{"compound": "Ga3 La3 O12 V2", "space_group": "No. 230", "method": "hybrid DFT (HSE06)", "computed direct band gap [eV]": 3.21, "computed band gap including spin-orbit coupling [eV]": 3.20}
{"compound": "Ag2 In2 Se3 Te1", "space_group": "No. 5", "method": "r²SCAN+rVV10", "formation energy from the elements [eV/atom]": -0.45}
{"compound": "As1 Cs3 Ga2 Se3", "space_group": "No. 62", "method": "hybrid DFT (HSE06)", "computed electronic band gap [eV]": 2.30}
{"compound": "Hf5 Sb3", "space_group": "No. 140", "method": "DFT (LDA)", "magnetization M [μB per atom]": 0.00}
{"compound": "K7La5H2O10", "space_group": "C2/m", "method": "DFT (r2SCAN)", "calculated density [g/cm³]": 4.14, "energy above the convex hull of competing phases [meV/atom]": 36, "atomization energy per atom [eV/atom]": 4.85}
{"compound": "Hf1 Ho2 Ir2 Re6 Sc1", "space_group": "No. 156", "method": "DFT (r2SCAN)", "bulk modulus K [GPa]": 234}
{"compound": "Se2 Si3 Te1 Zr3", "space_group": "No. 129", "method": "r²SCAN+rVV10", "volume per atom [A^3/atom]": 19.8}
{"compound": "Pb2ZrTiO6", "space_group": "I4mm", "system": "neutral O vacancy", "method": "DFT (r2SCAN)", "vacancy-induced change in total magnetic moment [μB]": 0.00}
{"compound": "In15GaN16", "space_group": "P3m1", "method": "r²SCAN+rVV10", "magnetization M [μB per atom]": 0.00}
{"compound": "Ga1 I1 Se1", "space_group": "No. 88", "method": "DFT (r2SCAN)", "bulk modulus K [GPa]": 7}
{"compound": "In1 O8 Rb1 W2", "space_group": "No. 15", "method": "DFT (r2SCAN)", "volume per atom [A^3/atom]": 14.0, "experiment": "In1 O8 Rb1 W2 (P-3m1): volume = 18.70 Å³/atom (diffraction)"}
{"compound": "Y2Al2C3", "space_group": "C2/m", "method": "DFT (r2SCAN)", "magnetization M [μB per atom]": 0.00}
{"compound": "Al1 Si1 Sr1", "space_group": "No. 187", "method": "DFT (r2SCAN)", "shear modulus of elasticity [GPa]": 43, "modulus of elasticity in tension [GPa]": 102}
{"compound": "Br1 C9 Cl1 Mg10 N18", "space_group": "No. 156", "method": "r²SCAN+rVV10", "calculated density [g/cm³]": 2.61, "energy above the convex hull of competing phases [meV/atom]": 22, "atomization energy per atom [eV/atom]": 5.39}
{"compound": "Os1 S1 Se1", "space_group": "No. 198", "method": "the study of doping limits (r²SCAN, against HSE06's band edges)", "Fermi-level limit for hole doping, measured upward from the top of the valence band [eV]": -0.31, "n-type doping limit below the CBM [eV]": -1.51}
{"compound": "defect chalcopyrite CdAl₂S₄", "method": "HSEsol", "computed direct band gap [eV]": 4.01, "calculated density [g/cm³]": 3.16, "energy above the convex hull of competing phases [meV/atom]": 22, "experiment": "band gap = 4.2 eV (tetragonal, approximate), density = 3.06 g/cm³ (thiogallate)"}